Computed values

When TiCo2Ga [P4/mmm] (on the lattice of TiCo2Al) is calculated with PBE, the net moment is 0.20 μB per atom. When unstrained TiCo2Ga (Fm-3m) is measured, the saturation moment per atom is 0.1875 μB. When trigonal CaCd2P2 [P-3m1, no. 164] (ε_biax = +1% in the (0001) plane) is calculated with PBEsol, the strain normal to the (0001) plane is -0.689 %. When rhombohedral ordered Hf0.5Zr0.5O2 [R-3m, no. 166] is calculated with vdW-DF-cx (remark: doubtful: it includes the strain energy of another functional's geometry), the energy of formation is -3.65 eV per atom. We ran r2SCAN on trigonal Cd5MgS6 [P31m, no. 157] (+1% uniaxial deformation along [0001]) and found that its lattice constant a is 7.147 Å, its lattice constant c is 6.793 Å, its density is 4.303 g/cm³, its mean distance to the nearest neighbour is 2.507 Å, its shortest distance from Mg to its first shell of neighbours is 2.451 Å and its longest distance from Mg to its first shell of neighbours is 2.454 Å. When cubic niobium-tin [Pm-3m, no. 221] (ε_biax = -0.5% in the (111) plane) is calculated with SevenNet-l3i5 (machine-learned potential), the energy relative to the unstrained cell is 0.271 meV/atom and the mean in-plane stress, positive in tension is -0.458 GPa. We ran PBE+D3(BJ) on monoclinic AgBr4Sc [P2/m, no. 10] (-1.6% uniaxial deformation along [001]) and found that its volume is 27.9 Å³ per atom. We ran r2SCAN on WGe2 [I4/mmm] (-1.5% uniaxial strain along [001]) and found that its density of states within about 0.2 eV of the Fermi level is 0.180 states/eV per atom and its mean Fermi velocity is 4.769 10⁵ m/s. We ran PBEsol on monoclinic zinc metastannate [C2/m, no. 12] (-1% uniaxial deformation along [010]) and found that its volume is 12.2 Å³ per atom. We ran PET-OMat-S (machine-learned potential) on rhombohedral HgMnSSe [R3m, no. 160] (remark: not the ground state) and found that its elastic constant C44 is 12.02 GPa, its Poisson's ratio (Hill average) is 0.374, its longitudinal speed of sound in a polycrystal is 3.374 km/s, its transverse speed of sound in a polycrystal is 1.513 km/s and its elastic Debye temperature is 170.8 K. When LaYGa2O6 [I-42m] is calculated with HSE06@PBE, the theoretical band gap is 5.50 eV. When PCl3 [P63] is calculated with GLLB-SC, the theoretical band gap is 6.34 eV. When tetragonal Ca2O6SnTi [P4mm, no. 99] is calculated with PBEsol, the lowest optical phonon at the zone centre (negative if imaginary) is 21.21 cm⁻¹ and the mean electronic relative permittivity is 4.793. When tetragonal PbSn4Te5 [I4/mmm, no. 139] is calculated with PET-MAD-S 1.6 (machine-learned potential), the volume is 33.1 Å³ per atom. We ran PBE on orthorhombic Pb3Se2Te [Immm, no. 71] (remark: doubtful) and found that its mean electron mass is 0.14 electron masses. When rhombohedral ordered YSc0.5In0.5N2 [R3m, no. 160] is calculated with LDA, the energy of formation is -1.60 eV per atom. We ran PBEsol on hexagonal tungsten phosphide [P-6m2, no. 187] and found that its density of states within about 0.2 eV of the Fermi level is 0.379 states/eV per atom and its mean Fermi velocity is 6.864 10⁵ m/s.